Simulation summary

Calculations on MnFe2Al3 in P4/mmm with PET-OMat-S (machine-learned potential) yield an atomic volume of 12.2 A^3/atom.
With r2SCAN, we obtain for KLuO2 in R3m a calculated minimum vertical band gap of 4.256 eV.
Calculations on HgZnS2 in P3m1 with HSE06 yield a calculated bandgap energy of 1.53 eV.
Calculations on ordered Zn0.5Hg0.5Te in P3m1 ((11-20) biaxial strain, ε = +1.5%) with SevenNet-l3i5 (machine-learned potential) yield a strain energy per atom of 2.845 meV atom⁻¹ and a mean in-plane stress σ∥ (positive = tensile) of 0.919 GPa.
Calculations on ScAlIn in F-43m with LDA+SOC yield an electronic density of states near the Fermi level (within about 0.2 eV) of 0.714 states/eV per atom and an average electron speed at the Fermi level of 3.955 10⁵ m/s.
With WC, we obtain for Na2ZnSiS2Se2 in Fmm2 ((010) biaxial strain, ε = +2.4%) a strain energy per atom of 7.544 meV atom⁻¹ and a mean in-plane stress σ∥ (positive = tensile) of 2.053 GPa.
Calculations on CdAlSbSe in R3m ((0001) biaxial strain, ε = -2%) with PBEsol yield an atomic volume of 27.8 A^3/atom.
Calculations on Cu2SnSTe2 in Cmc21 with r2SCAN yield an atomic volume of 25.6 A^3/atom.
Calculations on Sr2CuZnO4 in P4/mmm (+2% biaxial strain in the (001) plane) with PBEsol+DMFT yield a maximum long-time d-shell magnetic moment in the paramagnetic phase of 0.721 μ_B and a largest instantaneous d-electron local moment of 0.909 μ_B.
Calculations on MnS2 in R-3m with r2SCAN+rVV10+SOC yield a net magnetic moment μ of 1.00 μB/atom.
With PBEsol, we obtain for Mo5Al in P2/m an electronic density of states near the Fermi level (within about 0.4 eV) of 0.846 states/eV per atom.
With GFN1-xTB (tight binding), we obtain for ordered Ge0.7Si0.3 in Imm2 a frequency of the lowest Γ-point optical mode (negative values denote imaginary frequencies) of 53.65 cm⁻¹.
Calculations on Lu3CoNi2 in P4/mmm with PBEsol+DMFT yield a calculated bandgap energy of 0.00 eV.
Calculations on LaZnGa2Al4 in P4/mmm with r2SCAN+SOC yield a ΔHf of -0.33 eV/atom.
Calculations on Cd2ZnO3 in Cc with B1WC yield a calculated minimum vertical band gap of 1.032 eV.
Calculations on ScZrSi4 in F-43m with r2SCAN yield an atomic volume of 15.2 A^3/atom.
With r2SCAN, we obtain for Mg2In in P-62m (on the lattice of Mg2Ge) an electronic density of states near the Fermi level (within about 0.2 eV) of 0.430 states/eV per atom.
Calculations on Ba2SnI6 in C2/m with HSE06 yield a calculated minimum vertical band gap of 3.166 eV.
Calculations on MgTe in F-43m (uniaxial strain ∥ [001]: -2.4%) with r2SCAN yield an atomic volume of 33.5 A^3/atom. When unstrained MgTe (P63mc) is measured, the volume is 33.00 Å³/atom (diffraction).
Calculations on AuAg in P4/nmm with rev-vdW-DF2 yield a calculated bandgap energy of 0.00 eV.
Calculations on Mg4Cd2TeSe5 in P1 (uniaxial strain ∥ [001]: -1%) with HSE06 yield a calculated minimum vertical band gap of 2.673 eV.
Calculations on In3AlAs2Sb2 in Cmm2 with SevenNet-l3i5 (machine-learned potential) yield a θD^el of 199.5 K.
With PBEsol, we obtain for Sc6SnSiO2 in Fm-3m a vL (polycrystal) of 6.167 km/s, a polycrystalline shear wave velocity of 3.115 km/s and a θD^el of 410.4 K.
Calculations on MgCu2GeSe4 in I-42m with HSE06 yield a ΔHf of -0.63 eV/atom.